Computed values

- 4H-zinc monosulfide, (11-20)-oriented surface, film thickness 9.5 Å: PBE0 ionization energy 7.21 eV; vs expt.: ZnS (phase not stated): ionisation energy = 7.5 eV
- ordered Hf0.5Ti0.5S2 (space group #7): r2SCAN V/N 19.1 A^3/atom
- Co2CrO6Pd3 (space group #12), (010)-oriented surface, film thickness 12.8 Å: PBEsol work function 4.61 eV
- ordered Ge0.5Si0.5O2 (space group #5): RPBE computed Eg (direct) 4.791 eV
- HfSe4Ta (space group #164), P atom occupying a Se lattice site (P_Se) (next to 3 Hf), 1-in-16 replacement: r2SCAN+D3(BJ) density of states within about 0.4 eV of the Fermi energy 0.341 states/eV per atom
- beta-indium(II) selenide (space group #194), 2D sheet, 3-layer slab: rev-vdW-DF2 EA 5.02 eV; vs expt.: InSe (layered, R3m): electron affinity = 4.45 eV (few layers)
- WMo3N2 (space group Imm2), (010) surface, 4.2 Å film: PBE work function 3.81 eV
- SSeZr (space group #156), 2D sheet, 5-layer slab: r2SCAN (remark: doubtful) ionization energy 5.95 eV
- AlRh3 (space group #194), (0001)-oriented surface, film thickness 8.6 Å: PBEsol work function 4.87 eV
- PtGe2 (space group Pnnm): r2SCAN density of states within about 0.2 eV of the Fermi energy 0.332 states/eV per atom
- monoclinic ZrO2 (space group P21/c), (010) surface, 5.2 Å film: PBE0@PBE EA 0.98 eV; vs expt.: ZrO2 (phase not stated): electron affinity = 2.07 eV
- Ga4AlP5 (space group I-4m2), (100) surface, 3.9 Å film: PBE+D3(BJ) EA 3.75 eV
- BiMg (space group #187), (11-20)-oriented surface, film thickness 9.1 Å: PBEsol surface energy γ 0.31 J m-2
- YInO3 (space group Pm): r2SCAN ρ_calc 6.440 g/cm^3, mean NN distance 2.187 angstrom, unit-cell edge length a 8.997 angstrom, unit-cell parameter b 3.308 angstrom, lattice parameter c 9.179 angstrom, interaxial angle β in the conventional cell 108.1 deg
- CNa2O7PSc (space group #11): PBE unit-cell edge length a 5.386 angstrom, unit-cell parameter b 6.741 angstrom, lattice parameter c 9.154 angstrom
- CO8Si3 (space group #5), neutral O vacancy (V_O) (site 2 of 4), periodic cell with 24 atoms: PBEsol maximum host-atom displacement 0.643 angstrom
- molybdenum monocarbide (space group #194): PBEsol density of states within about 0.2 eV of the Fermi energy 0.377 states/eV per atom
- Al2As3In (space group #44), (010)-oriented surface, film thickness 6.2 Å: HSEsol computed bandgap energy 0.75 eV
- MoW5 (space group #65), (010)-oriented surface, film thickness 4.5 Å: PBE density of states within about 0.2 eV of the Fermi energy 1.028 states/eV per atom
- ordered W0.5Mo0.5 (space group #65), (100)-oriented surface, film thickness 6.3 Å: PBE (remark: doubtful: it includes the strain energy of another functional's geometry) surface energy γ 3.80 J m-2
- CoHfMnNi (space group #216): LDA density of states within about 0.4 eV of the Fermi energy 0.930 states/eV per atom, spin polarization near the Fermi level -23.12 %, maximum local spin moment 2.917 Bohr magnetons
- CSi7 (space group #8): LDA (remark: doubtful: it includes the strain energy of another functional's geometry) mixing enthalpy (reference states: Si and C, both in space group C2/m) 153.0 meV/atom
- Rh2SbSe8 (space group #2): PET-OMAD-S (machine-learned potential) V/N 21.0 A^3/atom
- europium sulphide (space group #225): SevenNet-0 (machine-learned potential) V/N 25.4 A^3/atom; vs expt.: volume = 26.58 Å³/atom (diffraction)